DFT results

The (100) surface of HfZrO4 (I-4m2) (6.0 Å film) was studied in optB88-vdW, where its electron affinity equals 3.00 eV. the rutile TiO₂(100) surface (#136) (slab thickness = 4.6 Å) was studied in HSEsol, where its ionization energy equals 9.17 eV. When TiO2 (P42/mnm) is measured, the ionisation energy is 8 eV ((110) face). Within PBEsol, N substituting for O (next to 1 Mg and 3 Zn) in MgZnO2 (Pmn21) (under +1% of biaxial strain in the (001) plane ({100} on the underlying tetragonal axes), 12.5% N) is found to have a lattice constant a of 3.301 Å, a lattice constant b of 5.527 Å, a lattice constant c of 5.474 Å, a mean distance from the doped site to its 4 nearest neighbours of 1.983 Å and a change in volume per atom of 0.384 %. the zinc-blende GaP(110) surface (#216) (slab thickness = 9.7 Å) was studied in PBE, where its electron affinity equals 4.30 eV. Measurements on it find an electron affinity of 3.45 eV (single crystal, (110) face, cleaved surface, approximate preliminary value, photoemission). Si substituting for Al (site 1 of 2) in InB2AlP4 (Amm2) (1 in 4) was studied in SevenNet-l3i5 (machine-learned potential) (remark: doubtful: it relaxed to a cell whose proportions differ from the given one's by over 8%), where its substitution energy equals 0.73 eV. Within PBE, the (001) surface of PdSe2 (Pa-3) (9.4 Å film) is found to have a work function of 4.85 eV. Experiment gives PdSe2 (puckered pentagonal layered, Pbca) a work function of 4.88 eV (film, 20 layers, Kelvin probe force microscopy). Within HSE06@PBE, the ordered Sn₀.₅Si₀.₅O₂(010) surface (#65) (slab thickness = 6.5 Å) is found to have an electron affinity of 5.72 eV. the SrCu₄As₂(10-10) surface (#166) (slab thickness = 4.9 Å) was studied in PBE, where its surface energy equals 0.91 J/m2. Within PBE, arsenic incorporated on the germanium sublattice (AsGe) in CdCuGe (#46) (sublattice concentration 1/8) (remark: doubtful: it includes the strain energy of another functional's geometry) is found to have a substitution energy of -0.12 eV. Boron incorporated on the carbon sublattice (BC) in Rb₂PtC₂ (#164) (sublattice concentration 1/12) was studied in PBE (remark: doubtful), where its calculated widest gap near the Fermi level equals 0.683 eV. Within HSE06@PBE, a sheet of SnSO4 (Pnma) (2 layers) is found to have a calculated smallest direct gap of 5.039 eV. Within r2SCAN+SOC, ordered ZnSe₀.₅Te₀.₅ (#156) is found to have a volume of 25.6 Å³/atom. Within r2SCAN+D3(BJ)-ATM, ordered Mg₀.₅Zn₀.₅S₀.₅Se₀.₅ (#156) is found to have an elastic constant C44 of 18.96 GPa, a Poisson's ratio (Hill average) of 0.338, a longitudinal speed of sound in a polycrystal of 5.061 km/s, a transverse speed of sound in a polycrystal of 2.505 km/s and an elastic Debye temperature of 296.4 K. Within PBE, ordered Ta₀.₅Nb₀.₅W₆ (#65) is found to have a calculated band gap of 0.00 eV. the ZnGeN₂(11-20) surface (#160) (slab thickness = 9.7 Å) was studied in BLYP (remark: doubtful: it includes the strain energy of another functional's geometry), where its surface energy equals 1.01 J/m2. Within r²SCAN, the In₂GaP₃(11-20) surface (#156) (slab thickness = 8.1 Å) is found to have an ionization energy of 5.51 eV. A neutral carbon self-interstitial (Cᵢ) in Hf₂Ti₂C₃N (#166) (32-site supercell, all Δμ = 0 relative to the elemental phases) was studied in PBEsol, where its formation energy equals 3.62 eV. the hexagonal ZrRuP(10-10) surface (slab thickness = 11.1 Å) was studied in PBE, where its work function equals 3.54 eV. Within HSE06, Mg2Zn3O5 (Imm2) is found to have a calculated widest gap near the Fermi level of 3.340 eV and a calculated gap between filled and empty levels of 3.340 eV. In experiments on Zn0.6Mg0.4O (alloy, wurtzite, P63mc), the optical gap is 4.35 eV (film, 298 K, direct-gap plot, excitonic edge, barrier layer, optical transmittance). ordered Sn₀.₂₅Si₀.₅Ge₀.₂₅ (#156) was studied in PBEsol, where its highest zone-centre vibration of the computed cell equals 379.9 cm⁻¹ and its energy of mixing from SnSi3 and SnGe3 in the P3m1 structure equals 19.36 meV/atom. ordered K₁.₅Na₀.₅BaSnO₄ (#1) was studied in PBE+D3(BJ), where its volume equals 17.1 Å³/atom. Within MACE-MPA-0 (machine-learned potential), a neutral Ag vacancy in CoAgAs4 (P21/c) (24-atom cell, from the pure elements) is found to have a formation energy of -0.03 eV. Within LDA, ordered GaTe₀.₅Se₀.₅ (#160) is found to have a volume of 26.5 Å³/atom. Within PBEsol, a (11-20) slab of ordered Mg₀.₅Cd₀.₅S (around 8 Å thick, {110} surface in the parent cubic setting, substitutional Te on the outermost S sites) is found to have an electron affinity of 3.74 eV. Within PBEsol, the WGeSi(010) surface (#8) (slab thickness = 6.9 Å) is found to have a density of states within about 0.2 eV of the Fermi level of 0.682 states/eV per atom. Within PBE, a sheet of Mo2S3Te (remark: doubtful) is found to have an electron affinity of 3.63 eV. Within PBEsol, the FeCo₂Pd₂(100) surface (#12) (slab thickness = 10.9 Å) is found to have a density of states within about 0.2 eV of the Fermi level of 1.035 states/eV per atom, a spin polarisation near the Fermi level of -71.77 % and a largest spin moment on one atom of 2.878 μB. A (111) film of CdF2 (about 10 Å thick, with Cl for the outermost F) was studied in HSE06@PBE, where its electron affinity equals 5.03 eV. The (100) surface of GaAlN2 (Pmn21) (9.4 Å film) was studied in PBEsol, where its mean distance to the nearest neighbour equals 1.861 Å, its distance between the film's outermost nuclei equals 7.963 Å and its shortest distance between two atoms equals 1.790 Å. Within PBE, the Cs₂SnBr₂I₄(101) surface (#139) (slab thickness = 20.5 Å) is found to have a calculated band gap of 0.57 eV. When Cs2SnBr2I4 (alloy, Fm-3m) is measured, the optical gap is 1.4 eV (film, UV-vis-NIR absorption edge). The (111) surface of antifluorite Li2Se (Fm-3m) (13.7 Å film) was studied in PBEsol+D3, where its ionization energy equals 4.39 eV. ZnCd₂Hg₃S₃Te₃ (#8) was studied in r²SCAN, where its highest zone-centre vibration of the computed cell equals 283.8 cm⁻¹ and its energy of mixing from CdHgSTe and ZnHgSTe in the R3m structure equals 0.049 meV/atom.